Computed values

crystal; symmetry; case; lab value; functional; remark; result
Fe2Au5Si; Pbam; -; -; PBEsol; not the ground state; bulk modulus K 159 GPa
HgCd3Se2Te2; P3m1, trigonal; -; -; r2SCAN; doubtful: the gap is so narrow that the bands may be crossed or inverted; theoretical bandgap 0.14 eV
Pu2InSi; P4/mmm, tetragonal; -; -; PBEsol; not the ground state; "ω_max(Γ) of the simulation cell 219.8 cm⁻¹; largest single-site spin moment (m_max) 5.097 μB"
Sn3Ge3S2Te4; Pm; -; -; r2SCAN; doubtful: it includes the strain energy of another functional's geometry; formation energy from the elements -0.15 eV/atom
Cu2HgSnTe4; C2; -; -; PBEsol; -; volume 29.5 Å³ per atom
C8H20Cu2I2N4S4; P-1, triclinic; -; volume = 12.75 Å³/atom (296 K, diffraction); PET-OMat-S+D3(BJ) (machine-learned potential); -; volume 11.8 Å³ per atom
Ti5Nb4Al; P4/mmm, tetragonal; fixed Ti5W4Al cell; -; r2SCAN+SOC; -; density of states N(E) averaged over approximately E_F ± 0.2 eV 1.488 states/eV per atom
Zr5CdPb3; P63/mcm; +1% biaxial strain in the (0001) plane; -; WC; -; density of states N(E) averaged over approximately E_F ± 0.4 eV 0.797 states/eV per atom
Cu3Al5; C2/m; -; -; optPBE-vdW; -; theoretical bandgap 0.00 eV
Ca2Cu3AlPb4; P-4m2, tetragonal; -; -; PET-OMat-S (machine-learned potential); -; formation energy from the elements -0.09 eV/atom
SmMgPO; R-3m, rhombohedral; -; -; MACE-MPA-0 (machine-learned potential); -; "elastic stiffness c44 62.91 GPa; Poisson's ratio (Hill) 0.269; longitudinal acoustic velocity (polycrystalline average) 5.759 km/s; v_t (polycrystal) 3.238 km/s; Debye temperature from elastic constants 406.3 K"
Nb2Mo2CN3; P3m1, trigonal; P = 1.5 GPa; -; PBEsol; -; volume 10.3 Å³ per atom